DFT results

Calculations on a (11-20) slab of ordered InAs0.5Sb0.5 (space group P3m1) (9.0 Å film) with GGA-PBE yield an ionization energy of 4.90 eV.

With r²SCAN, we obtain for the (10-10) surface of Ga5AlN6 (space group P31m) (9.6 Å film) an ionization energy of 6.17 eV.

Calculations on a (11-20) slab of Y3LaO6 (space group P3m1) (3.7 Å film) with r²SCAN yield an ionization energy of 4.66 eV.

With GGA-PBE, we obtain for the (11-20) surface of AlBP2 (space group P3m1) (10.5 Å film) an ionization energy of 4.80 eV.

With rev-vdW-DF2, we obtain for a freestanding sheet of ordered Hf0.5Zr0.5Se2 (space group C2/m) (2 layers) an ionization energy of 5.67 eV.

Calculations on a freestanding sheet of tungsten(IV) sulfide (space group P63/mmc) (2 layers) with PBE+D3(BJ) yield an ionization energy of 5.28 eV. As measured, WS2 (R3m) has an ionisation energy of 5.74 eV (film, 1 layer).

With r²SCAN, we obtain for a (100) slab of LaBC (space group I4mm) (8.0 Å film) an ionization energy of 1.92 eV.

With PBE+D3, we obtain for a (110) slab of zinc-blende cadmium monoxide (5.4 Å film) an ionization energy of 5.49 eV.

With PBE+D3(BJ), we obtain for a sheet of Tl2O (space group R-3m) (4 layers) an ionization energy of 4.56 eV.

Calculations on the (11-20) surface of Ga5P2As3 (space group R3m) (5.9 Å film) with GGA-PBEsol yield an ionization energy of 5.15 eV.

With MS2, we obtain for a (001) slab of scheelite-type rubidium pertechnetate (6.5 Å film) an ionization energy of 7.59 eV.

With HSE06@PBE, we obtain for a freestanding sheet of 2H-lead diiodide (space group P-3m1) (4 layers) an ionization energy of 6.55 eV.

With GGA-PBEsol, we obtain for a (11-20) slab of rhombohedral germanium(II) telluride (12.5 Å film) an ionization energy of 4.68 eV.

With HSE, we obtain for a (10-11) slab of titanium(IV) oxide (space group P3121) (7.8 Å film) an ionization energy of 8.94 eV. Experimentally, TiO2 (anatase, I41/amd) has an ionisation energy of 7.3 eV (valence band maximum relative to vacuum).

Calculations on a freestanding sheet of CdTeMoO6 (space group P-421m) (2 layers) with LDA yield an ionization energy of 8.19 eV.

With HSE06@PBE, we obtain for a freestanding sheet of orthorhombic germanium(II) sulfide (2 layers) an ionization energy of 5.16 eV. In experiments on GeS (orthorhombic (GeS-type, Pnma)), the ionisation energy is 5.7 eV (photoemission).

With HSE06@PBE, we obtain for a (11-20) slab of ordered Mg0.5Hg0.5S (space group R3m) (6.2 Å film) an ionization energy of 6.55 eV.

With LDA, we obtain for a freestanding sheet of ordered HfS0.5Se1.5 (space group Pm) (2 layers) an ionization energy of 5.82 eV.

With GGA-PBE, we obtain for the (001) surface of GeSiO4 (space group P21/c) (7.1 Å film) an ionization energy of 7.18 eV.

Calculations on a freestanding sheet of ZrSSe (space group P3m1) (1 layer) with r²SCAN (remark: doubtful) yield an ionization energy of 6.17 eV.

With GGA-PBEsol, we obtain for the (100) surface of HfO2 (space group P42/nmc) (7.1 Å film) an ionization energy of 5.89 eV.

Calculations on the (0001) surface of alpha-quartz GeO2 (space group P3221) (7.6 Å film) with GGA-PBEsol yield an ionization energy of 8.23 eV.

Calculations on a freestanding sheet of rhombohedral molybdenum(IV) selenide (4 layers) with GGA-PBE (remark: doubtful) yield an ionization energy of 5.12 eV.

With r²SCAN, we obtain for a (110) slab of indium mononitride (space group F-43m) (3.5 Å film) an ionization energy of 5.55 eV.

With PBE+D3(BJ), we obtain for a freestanding sheet of monoclinic indium(II) selenide (2 layers) an ionization energy of 5.45 eV.

Calculations on a freestanding sheet of BiSb3Te6 (space group Cm) (1 layer) with LDA yield an ionization energy of 5.09 eV.

Calculations on the (100) surface of GaAlP2 (space group P-4m2) (5.8 Å film) with GGA-PBEsol yield an ionization energy of 5.60 eV.

With GGA-PBE, we obtain for a (010) slab of Ti2HfSi3C6 (space group Cm) (9.7 Å film) an ionization energy of 4.29 eV.

With HSE, we obtain for a sheet of InTaS2Se2 (space group Pm) (2 layers) (remark: doubtful) an ionization energy of 6.01 eV.

Calculations on a (11-20) slab of LiNbO3-type magnesium metasilicate (4.9 Å film) with GGA-PBE yield an ionization energy of 6.26 eV.

Calculations on a (010) slab of VTaO5 (space group P21/m) (5.6 Å film) with r²SCAN yield an ionization energy of 7.24 eV.

Calculations on a sheet of In2SeS (space group P-3m1) (2 layers) with LDA yield an ionization energy of 5.93 eV.